According to r2SCAN, YAlB2O6 (C2/c) has a calculated band gap of 6.59 eV.

At the r2SCAN level, Ni3IrSe8 (nickel iridium selenide) (R-3) shows a calculated band gap of 0.00 eV.

According to HSE06, V5S6 (vanadium sulfide) (P-31c) has a calculated band gap of 0.50 eV.

At the QSGW level, RuTeSe (P213) shows a calculated band gap of 1.15 eV.

According to HSE06, MoZnGa2Al12Sb16 (I-42m) has a calculated band gap of 0.80 eV.

According to HSE06, Sr6Cd2As2Te5 (R-3m) has a calculated band gap of 1.13 eV.

At the HSE06 level, Na11CuSi12O12N12 (P1) shows a calculated band gap of 4.84 eV.

According to HSE06, KAlAs2S5 (P1) has a calculated band gap of 2.60 eV.

According to r2SCAN+rVV10, KSr2Cr4P4 (P4/nmm) has a calculated band gap of 0.00 eV.

At the r2SCAN0 level, Ba7Ca8ZnO16 (Pmn21) shows a calculated band gap of 4.53 eV.

At the an optimally tuned hybrid with spin-orbit coupling level, Ca6N2Te3 (R-3c) shows a calculated band gap of 2.96 eV.

According to HSE06, YBiMg2O6 (yttrium bismuth magnesium oxide) (R3) has a calculated band gap of 3.41 eV.

According to HSE06+D3, W4Mo5Se20S10 (C2) has a calculated band gap of 1.93 eV.

At the HSE06 level, LiSi2N3 (Cmc21) shows a calculated band gap of 6.50 eV. Experimentally, LiSi2N3 (Cmc21) has an optical gap of 6.4 eV (the energy of exciton creation, at an unstated temperature, by diffuse reflectance).

According to r2SCAN, CaMn(BO3)2 (R-3) has a calculated band gap of 2.72 eV.

According to r2SCAN, intermetallic LiMnCoSn (F-43m) has a calculated band gap of 0.00 eV.

At the HSE06 level, PbHf2GeO8 (I-42m) shows a calculated band gap of 2.64 eV.

According to HSE06, Sr3ONF (Pnma) has a calculated band gap of 2.92 eV.

According to HSEsol, Hg3TeS2 (Cc) (remark: without spin-orbit coupling) has a calculated band gap of 0.06 eV.

At the r2SCAN+U level, FeGa3O6 (iron gallium oxide) (Ia-3) shows a calculated band gap of 2.68 eV. Measurements on Ga1.5Fe0.5O3 (alloy, C2/m) find a band gap of 2.78 eV (film, doped, optical transmission).

At the r2SCAN level, intermetallic NaRh2Al (Fm-3m) shows a calculated band gap of 0.00 eV.

According to HSE06, LuF3 (lutetium fluoride) (P-3c1) has a calculated band gap of 10.11 eV.

At the HSE06 level, Y2O2Se (P-3m1) shows a calculated band gap of 3.18 eV.

At the HSE06 level, HgZn3Si12P3 (P-31m) shows a calculated band gap of 0.85 eV.

At the HSE06 level, Zn3Te2Se (I-4m2) shows a calculated band gap of 1.98 eV.

According to r2SCAN+rVV10, ordered Ge0.05Si0.95C (Pm) has a calculated band gap of 2.55 eV.

At the r2SCAN+rVV10 level, Ag2BeSnO4 (silver beryllium tin oxide) (I-4) shows a calculated band gap of 0.28 eV.

According to HSE06, CuMn15Se15I (Cm) has a calculated band gap of 2.60 eV.

At the DD-r2SCANH with spin-orbit coupling level, AgAlSeS (Pna21) shows a calculated band gap of 3.39 eV.

At the HSE06 level, PaSbO4 (Pna21) shows a calculated band gap of 4.39 eV.

According to r2SCAN, Ta4B2C3 (P-6m2) has a calculated band gap of 0.00 eV.

At the HSE06 level, Ca2MnIn2As2Te2 (P63/mmc) shows a calculated band gap of 1.13 eV.